1. MgTl2SiTe4 (I-42m): DFT (PBEsol) bulk modulus K 27 GPa
2. NiV5 (No. 10), +0.5% biaxial strain parallel to (001): r²SCAN+rVV10 near-Fermi-level density of states (DOS, window half-width ≈ 0.2 eV) 1.178 states/eV per atom, E(ε) − E(0) 0.576 meV atom⁻¹, avg. in-plane stress (+ = tension) 1.260 GPa
3. Ir2Ti (No. 65): r²SCAN+rVV10 volume per atom 14 Å3/atom
4. famatinite Ga3InAs4, under an applied pressure of 6 GPa: CHGNet 0.3.0 (machine-learned potential) volume per atom 23 Å3/atom
5. ZnBeSe2 (No. 33): r2SCAN meta-GGA total (electronic + ionic) dielectric constant 9
6. Ni3Zn2Si (No. 166): DFT (PBEsol) (remark: without LO-TO splitting) top zone-centre optical mode 517 1/cm
7. Ga2PSb (R3m), +1.2% biaxial strain in the (0001) plane: revPBE0+SOC calculated band-gap energy 0.6 eV
8. ZrIrAgIn (F-43m): TM E_form -0.4 eV atom⁻¹
9. Ca2AuN (R3m): TPSSh calculated band-gap energy 1.0 eV
10. B3PAsSb (No. 44), under an applied pressure of 6 GPa: WC calculated lowest direct band-gap energy E_dir 0.459 eV
11. V2Pd (Fmmm): r2SCAN meta-GGA calculated band-gap energy 0.0 eV
12. V2NbSi6 (No. 21): MS2 calculated band-gap energy 0.0 eV
13. Ca5B3O9F (No. 8): r2SCAN meta-GGA (remark: without LO-TO splitting) top zone-centre optical mode 1342 1/cm
14. Al3B2P5 (No. 44): PET-OMat-S (machine-learned potential) lattice thermal conductivity at 300 K, averaged over x, y and z 39.96 W/m-K, directionally averaged lattice thermal conductivity at 300 K without isotope scattering 40.30 W/m-K
15. low-pressure magnesium boron nitride: HSE06 hybrid DFT volume per atom 12 Å3/atom [experiment: volume 12.46 Å³/atom (diffraction)]
16. ZrHfGe2Sb2 (P4mm): PET-MAD-S 1.6 (machine-learned potential) min. optical phonon freq. at Γ (imag. as negative) 85.95 1/cm
17. PbSi5C4Ge2 (No. 156): DFT (PBEsol) volume per atom 14 Å3/atom
18. Hg7Se6Te (R3m), at 0.5 GPa: HSE06 hybrid DFT calculated band-gap energy 0.0 eV
19. VPt (P4/mmm), +3% biaxial strain in the (100) plane: HSE12s volume per atom 14 Å3/atom [experiment: unstrained VPt (P4/mmm): volume 14.08 Å³/atom (diffraction)]
20. WC-type tantalum carbide, sheared by +2.25% between the [11-20] and [1-100] axes: DFT (PBEsol) near-Fermi-level density of states (DOS, window half-width ≈ 0.2 eV) 0.812 states/eV per atom, mean Fermi velocity ⟨vF⟩ 3.743 10⁵ m/s, E(ε) − E(0) 3.150 meV atom⁻¹, shear stress 3.936 GPa
21. GaIn3P3As (No. 8), +1.2% biaxial strain parallel to (001): r2SCAN meta-GGA volume per atom 25 Å3/atom
22. Cd2SSe (No. 141), +1.5% biaxial strain parallel to (001): CHGNet 0.3.0 (machine-learned potential) min. optical phonon freq. at Γ (imag. as negative) -148.9 1/cm
23. BiTi2NaO6 (No. 146): r2SCAN meta-GGA density ρ 5.987 g/cm3, mean nearest-neighbour distance 1.964 Å, lattice parameter a 5.462 Å, c lattice constant 13.64 Å, mean separation ⟨d⟩ between titanium and its 6 closest neighbors 1.985 Å [experiment: Na0.5Bi0.5TiO3 (alloy, rhombohedral perovskite, R3c): density 6.01 g/cm³ (ceramic, X-ray density, powder XRD Rietveld)]
24. TaIr2Cu (I4/mmm), +0.8% biaxial strain in the (001) plane: HSE06 hybrid DFT calculated band-gap energy 0.0 eV
25. CrV2S6 (No. 162): r²SCAN+rVV10 (remark: doubtful: the cell and its end members may not have kept one structure) mixing energy relative to VS2 and CrS2 in the P-3m1 structure 2.877 meV atom⁻¹
26. Sn2Au2Sr (No. 139): WC near-Fermi-level density of states (DOS, window half-width ≈ 0.2 eV) 0.426 states/eV per atom
27. Ti2HfHg3N6 (No. 12): PET-OMat-S (machine-learned potential) min. optical phonon freq. at Γ (imag. as negative) 10.88 1/cm
28. PbMg6O8 (No. 225): r2SCAN meta-GGA (remark: without LO-TO splitting) top zone-centre optical mode 601 1/cm
29. Lu2S3 (lutetium sulfide) (No. 70): r2SCAN meta-GGA volume per atom 24 Å3/atom
30. Cu2NdGe2 (No. 139): HSE06 hybrid DFT min. optical phonon freq. at Γ (imag. as negative) 70.28 1/cm
31. In2S2Te (No. 109): DFT (PBEsol) arithmetic mean of the Voigt and Reuss shear moduli 10.65 GPa, aggregate Young's modulus Y (VRH) 26.31 GPa, second-order elastic constant C11 33.65 GPa, second-order elastic constant C12 7.81 GPa, second-order elastic constant C13 8.93 GPa
32. Cs2SeN2 (No. 166): MACE-MPA-0 (machine-learned potential) (remark: doubtful: it relaxed to a cell whose proportions differ from the given one's by over 8%) min. optical phonon freq. at Γ (imag. as negative) 44.65 1/cm